{"compound": "trigonal RuCoNiAl6 intermetallic", "space_group": "#156", "method": "DFT (PBEsol)", "unit cell dimension a [Å]": 4.021, "length of lattice vector c [Å]": 9.857, "crystal density [g/cm^3]": 4.579, "average nearest-neighbour interatomic distance [Å]": 2.434, "minimum interatomic distance [Å]": 2.407}
{"compound": "rhombohedral BiSbTe3", "space_group": "#160", "method": "PBE+D3(BJ)", "unit cell dimension a [Å]": 4.322, "length of lattice vector c [Å]": 29.98, "crystal density [g/cm^3]": 7.331, "average nearest-neighbour interatomic distance [Å]": 3.058, "average spacing between adjacent layers [Å]": 9.992}
{"compound": "ThCr2Si2-type BaPd2As2", "space_group": "#139", "method": "DFT (PBEsol)", "unit cell dimension a [Å]": 4.446, "length of lattice vector c [Å]": 10.43, "crystal density [g/cm^3]": 8.056, "average nearest-neighbour interatomic distance [Å]": 2.725, "minimum interatomic distance [Å]": 2.550, "experiment": "a = 4.489, c = 10.322 Å (ThCr2Si2-type tetragonal, single crystal, 300 K, powder X-ray diffraction)"}
{"compound": "rhombohedral Ga2Al3Sb4As", "space_group": "#160", "system": "Hg atom occupying a Ga lattice site (Hg_Ga) (site 1 of 2), doped with 16.7% mercury", "method": "DFT (PBE)", "unit cell dimension a [Å]": 4.344, "length of lattice vector c [Å]": 53.19, "average distance from the impurity site to the 4 nearest atoms [Å]": 2.781, "change in average atomic volume [%]": 0.788}
{"compound": "trigonal CdZn5S4Se2", "space_group": "#156", "method": "DFT (PBE)", "unit cell dimension a [Å]": 3.969, "length of lattice vector c [Å]": 19.56}
{"compound": "orthorhombic ordered Ge0.25Si0.75", "space_group": "#26", "method": "DFT (r2SCAN)", "unit cell dimension a [Å]": 3.865, "length of lattice vector b [Å]": 6.694, "length of lattice vector c [Å]": 6.394}
{"compound": "tetragonal FePtNi6 intermetallic", "space_group": "#123", "system": "Pd atom occupying a Pt lattice site (Pd_Pt), 1 out of 4", "method": "DFT (PBEsol)", "unit cell dimension a [Å]": 3.549, "length of lattice vector c [Å]": 7.060, "average distance from the impurity site to the 12 nearest atoms [Å]": 2.544, "change in average atomic volume [%]": -0.174}
{"compound": "InGaN2", "space_group": "P3m1", "system": "Si substituting for Ga, 1 in 9", "method": "DFT (PBEsol)", "unit cell dimension a [Å]": 3.345, "length of lattice vector c [Å]": 5.510, "average distance from the impurity site to the 4 nearest atoms [Å]": 1.815, "change in average atomic volume [%]": -0.374}